Computed values

With r²SCAN, we obtain for aluminum telluride (Al₂Te₃) (Cmc2₁) a B_0 of 27 GPa.

Calculations on Cs₃Ge (C2) with r²SCAN yield a shear modulus of 1 GPa and a Young's modulus E of 3 GPa.

With r²SCAN+rVV10, we obtain for LuCo₄Sn₃Sb₉ (R3) a calculated density of 8.30 g cm⁻³, an energy above the convex hull of competing phases of 62 meV per atom and an energy of cohesion of 3.71 eV per atom.

With r²SCAN, we obtain for NaBa₂Nb₄O₁₂ (P4/mmm) a shear modulus of 113 GPa and a Young's modulus E of 284 GPa.

Calculations on lithium antimonate (LiSbO₃) (Pnna) with r²SCAN yield a shear modulus of 71 GPa and a Young's modulus E of 176 GPa.

With r²SCAN, we obtain for YPb₃ (Pm3̄m) a V/N of 29 Å³ per atom. In experiments on it, the volume is 27.89 Å³/atom (diffraction).

With r²SCAN, we obtain for lanthanum beryllate (La₂Be₂O₅) (C2/c) a B_0 of 153 GPa.

Calculations on the MgBeBN (101̄0) surface (P3̄m1) with r²SCAN yield a surface energy per unit area of 1.9 J/m².

Calculations on Mo₅N₄ (R3̄m) (spin-orbit: if heavy) with r²SCAN yield a smallest principal value of the phonon-limited resistivity tensor at room temperature of 33.80 uOhm cm, a resistivity anisotropy ρ_max/ρ_min of 2.18, a phonon contribution to the resistivity at 77 K from Ziman's formula with the r2SCAN functional and any spin-orbit coupling (SOC) correction of 5.84 uOhm cm, a relative increase in electron-phonon resistivity with temperature at room temperature in r²SCAN (spin-orbit correction included, if any) of 0.389 % per K, a Drude relaxation time at room temperature (r2SCAN, with any spin-orbit correction) of 4.6 fs and a plasma frequency (r2SCAN, with any SOC correction) of 5.08 eV.

Calculations on Ni4Be3Ga (Im-3m) with PBEsol yield a shear modulus of 49 GPa and a Young's modulus E of 135 GPa.

With HSE06, we obtain for Zn₂GeSiN₄ (I4̄) a computed E_g (direct) of 3.99 eV and a computed E_g (with SOC) of 3.97 eV.

Calculations on Cs₃Al₃OSe₄S (P2₁/c) with r²SCAN yield a total magnetic moment per atom of 0.0 μ_B/atom.

With r²SCAN, we obtain for zinc molybdate (ZnMoO₄) (C2/m) a calculated density of 4.66 g cm⁻³, an energy above the convex hull of competing phases of 14 meV per atom and an energy of cohesion of 5.05 eV per atom. Measurements on ZnMoO4 (P-1) find a density of 4.34 g/cm³.

Calculations on chalcopyrite Ga₀.₅Al₀.₅As (carriers: electrons, per-atom: 0.1) with r²SCAN yield a superconducting critical temperature T_c with 0.1 added electrons per atom in r2SCAN of 3.4 K, an anisotropic T_c at a doping of 0.1 electrons per atom (r2SCAN) of 3.5 K, a r2SCAN electron-phonon coupling constant λ at a doping of 0.1 electrons per atom of 0.65 and an ω_log (r2SCAN, electron doping of 0.1 e/atom) of 11.8 meV.

Calculations on the BaSr₇Ga₄Nb₄O₂₄ (101̄0) surface (P3m1) with r²SCAN yield a surface energy per unit area of 1.2 J/m².

Calculations on Ba₃LaTi₄O₁₂ (Im3̄m) with r²SCAN+U yield a V/N of 13 Å³ per atom.